bond-order (force field) gives Cd2SeTe (Cm) (+2% biaxial strain in the (001) plane) a cell volume per atom of 31.4 Å^3/atom.
Experimentally, Ge (Fd-3m) has a volume of 22.64 Å³/atom (298 K, diffraction). PET-MAD-S 1.6 (machine-learned potential) predicts that germanium-IV has a cell volume per atom of 21.2 Å^3/atom.
PET-OMat-S (machine-learned potential) predicts that WMoN2 (Pmm2) has a cell volume per atom of 10.3 Å^3/atom.
DFT (r2SCAN) gives Ba2RuNbO6 (P4/mmm) (+2% uniaxial strain along [110]) a cell volume per atom of 13.5 Å^3/atom.
DFT-PBEsol predicts that AgNa4F3Br2 (Immm, orthorhombic) (ε_[010] = +2%, uniaxial) has a cell volume per atom of 18.5 Å^3/atom.
Experimentally, unstrained Zr (P63/mmc) has a volume of 23.28 Å³/atom (diffraction). EAM (force field) gives α-zirconium (-1.5% (10-10) biaxial strain) a cell volume per atom of 23.1 Å^3/atom.
DFT (r2SCAN) gives Al3Zr4C6 (P63/mmc, hexagonal) (ε_[0001] = -1.5%, uniaxial) a cell volume per atom of 12.2 Å^3/atom.
MACE-MPA-0 (machine-learned potential) gives AlInPt6 (P4/mmm, tetragonal) (P = 1.5 GPa) a cell volume per atom of 15.8 Å^3/atom.
When WN (P-6m2) is measured, the volume is 10.23 Å³/atom (diffraction). PET-OMAD-S (machine-learned potential) gives δ-tungsten mononitride a cell volume per atom of 10.1 Å^3/atom.
As measured, Zn3Nb (Pm-3m) has a volume of 15.22 Å³/atom (diffraction). DFT-PBEsol gives L12 Zn3Nb (Pm-3m, cubic) a cell volume per atom of 14.5 Å^3/atom.
PET-OMat-S (machine-learned potential) gives Ti2ZrGeO8 (P2, monoclinic) (ε_[010] = +1.5%, uniaxial) a cell volume per atom of 12.3 Å^3/atom.
Experiment gives Ru (P63/mmc) at ambient pressure a volume of 13.57 Å³/atom (diffraction). EAM (force field) predicts that hcp Ru (P63/mmc) (at 4 GPa) has a cell volume per atom of 13.5 Å^3/atom.
PET-MAD-S 1.6 (machine-learned potential) gives Al3GaB2N6 (P3m1, trigonal) (P = 8 GPa) a cell volume per atom of 8.8 Å^3/atom.
DFT-PBE gives Na5Cl4Br (R-3m) a cell volume per atom of 24.3 Å^3/atom.
Experimentally, Sc3InB (Pm-3m) at ambient pressure has a volume of 18.96 Å³/atom (diffraction). CHGNet 0.3.0 (machine-learned potential) predicts that antiperovskite Sc3InB (Pm-3m) (at 12 GPa) has a cell volume per atom of 17.9 Å^3/atom.
PET-MAD-S 1.6 (machine-learned potential) predicts that Ga2PSb (R3m, rhombohedral) (P = 8 GPa) has a cell volume per atom of 22.0 Å^3/atom.
DFT-PBE gives NiCo2RuSi4 (R-3m, rhombohedral) (ε_[11-20] = -2.4%, uniaxial) a cell volume per atom of 11.4 Å^3/atom.
PET-OMAD-S (machine-learned potential) gives HgMg3O4 (Cmmm, orthorhombic) (-0.75% (100) biaxial strain) a cell volume per atom of 10.7 Å^3/atom.
As measured, unstrained AlLaO3 (Pm-3m) has a volume of 11.08 Å³/atom (diffraction). DFT (LDA) predicts that cubic AlLaO3 (Pm-3m) (+2% uniaxial strain along [110]) has a cell volume per atom of 10.6 Å^3/atom.
PBE+U predicts that Ta2CoMg2O8 (C2/c, monoclinic) has a cell volume per atom of 11.4 Å^3/atom.
DFT-PBE gives Li4AgInSn2 (R-3m) (-0.75% uniaxial strain along [11-20]) a cell volume per atom of 18.6 Å^3/atom.
PET-MAD-S 1.6 (machine-learned potential) gives ScIn3O6 (R3, rhombohedral) a cell volume per atom of 12.5 Å^3/atom.
Tersoff (force field) predicts that Ge2Si (C2/m, monoclinic) (+0.5% (010) biaxial strain) has a cell volume per atom of 21.9 Å^3/atom.
DFT-PBEsol gives ScInO3 (R3m, rhombohedral) a cell volume per atom of 12.8 Å^3/atom.